DFT results

formula  space group  system  method  remark  result  measured
Z-phase CrNbN  -  +1% uniaxial strain along [001]  r²SCAN  -  lowest zone-center optical phonon frequency (negative if imaginary) 140.8 cm^-1  -
yuanjiangite (SnAu)  -  -  vdW-DF3-opt1  -  lowest zone-center optical phonon frequency (negative if imaginary) 52.70 cm^-1  -
Pd2AuLa  R3m  -  GGA-PBEsol  -  c13 60.28 GPa; c33 119.9 GPa; c44 14.02 GPa; polycrystalline Poisson's ratio ν (Hill average) 0.391; polycrystalline longitudinal elastic wave velocity v_l 3.368 km/s; speed of sound (shear waves, polycrystal) 1.425 km/s  -
RhPtSi  F-43m  -  GGA-PBEsol  without LO-TO splitting  highest optical phonon frequency at Γ 361 cm^-1  -
CdGe2Br6  C2/m  -  rVV10  -  V/N 30 A^3/atom  -
WRuIrCo  Pmmm  -  AM05  -  calculated bandgap energy 0.0 eV  -
Rh5Mg  R32  +2.4% biaxial strain in the (0001) plane, other dimensions held  HSE  -  density of states within about 0.2 eV of the Fermi energy 0.953 states/eV per atom; E_strain 23.29 meV/atom; mean biaxial stress (tension positive) 10.59 GPa  -
alpha-CO  P213  -  vdW-DF3-opt2  -  lowest zone-center optical phonon frequency (negative if imaginary) 36.76 cm^-1  -
ZnMg6O7  I4/mmm  +2.4% biaxial strain in the (110) plane, other dimensions held  HSE  -  calculated bandgap energy 4.4 eV  -
Lu5Y3O4  C2  -  GGA-PBEsol  -  lowest zone-center optical phonon frequency (negative if imaginary) 47.90 cm^-1  -
CdAs2  I4122  -4.5% biaxial strain in the (110) plane  HSE  -  unit cell dimension a 8.000 Å; c-axis length 4.494 Å; volumetric mass density 6.072 g cm⁻³; ⟨d_NN⟩ 2.493 Å; shortest As–neighbor distance in the first coordination shell 2.409 Å; distance from As to its farthest first-shell neighbor 2.687 Å  unstrained CdAs2 (I4122): a = 7.95, c = 4.67 Å (powder, X-ray diffraction); unstrained CdAs2 (tetragonal, I4122): density 5.8 g/cm³
Al2Sc6O  Fm-3m  -  vdW-DF-cx  doubtful: it includes the strain energy of another functional's geometry  enthalpy of formation -1.0 eV/atom  -
Mo3WTa2  P4/mmm  -  GGA-PBEsol  -  c33 457.0 GPa; c44 100.1 GPa; unscreened plasma energy averaged over polarisation directions 7.245 eV; ħω_p,ab 7.340 eV; ħω_p,c 7.053 eV; product of resistivity and electron mean free path, averaged over directions 8.095 10⁻¹⁶ Ω m²  -
zircon-type LuVO4  I41/amd  -  DD-RSH-CAM+SOC  -  calculated bandgap energy 6.1 eV  band gap 3.8 eV (single crystal)
AlN  F-43m  -1% uniaxial strain along [110]  GGA-PBEsol  -  static k value 8  AlN (F-43m): static permittivity 8.07 (film, from the ellipsometric dielectric function)
Ga2Al2As2PSb  P2  -  HSE  -  enthalpy of formation -0.5 eV/atom  -